Computed values

crystal & space group & system & theory & result \\
\hline
cubic ScAu2Al intermetallic & Fm-3m & - & r²SCAN & elastic shear modulus 22.4 GPa; E 63.5 GPa \\
orthorhombic zinc metatitanate & Fddd & - & HSE & cell volume per atom 11.0 Å3/atom \\
hexagonal LiNiBi intermetallic & P-62m & - & r²SCAN & cell volume per atom 18.1 Å3/atom \\
NiPdPt2 & P4/mmm & - & r²SCAN & ΔHf -0.12 eV per atom \\
PbSeO4 & C2/c & (011) surface & r2SCAN+rVV10 & surface energy per unit area 0.54 J/m2 \\
hexagonal Na3NiAu2Bi3 intermetallic & P-62m & slab: large & r²SCAN & meta-GGA (r2SCAN) adsorption energy for *H -0.17 eV \\
orthorhombic ordered MgSe0.5S0.5 & Pmc2_1 & - & evGW0 from r2SCAN & Eg^dir (evGW₀) 5.24 eV \\
rhombohedral ordered Mg0.8Zn0.2Se & R3m & - & a hybrid's calculation of manganese's light (HSE06 ΔSCF on r2SCAN+U's structure, scaled to measurement) & photon energy of Mn(II) emission 2.2 eV \\
rhombohedral CaYZn17 intermetallic & R3m & - & r²SCAN & ΔHf -0.24 eV per atom \\
orthorhombic Ti3BO (810) surface & Pnma & - & r²SCAN & surface energy per unit area 2.50 J/m2 \\
cubic PtIn intermetallic & P2_13 & - & r²SCAN & magnetic moment per atom 0.00 Bohr magnetons per atom \\
orthorhombic Mo2SiO4 & Fddd & - & r2SCAN+U & volumetric mass density 5.47 g/cm³; ΔE vs. competing phases 201 meV atom⁻¹ \\
triclinic CsRbSiTe3 & P-1 & - & GGA-PBEsol & volumetric mass density 4.18 g/cm³; ΔE vs. competing phases 13 meV atom⁻¹ \\
monoclinic niobium vanadium oxide NbV2O6 & P2_1 & - & r²SCAN & ΔHf -2.78 eV per atom \\
tetragonal HgZn13Ga2Al2S16Cl8 & P-4 & - & r2SCAN+rVV10 & bulk modulus B 35 GPa \\
orthorhombic platinum bismuth antimonide Pt3Bi2Sb (190) surface & Cmcm & - & GGA-PBEsol & surface energy per unit area 0.79 J/m2 \\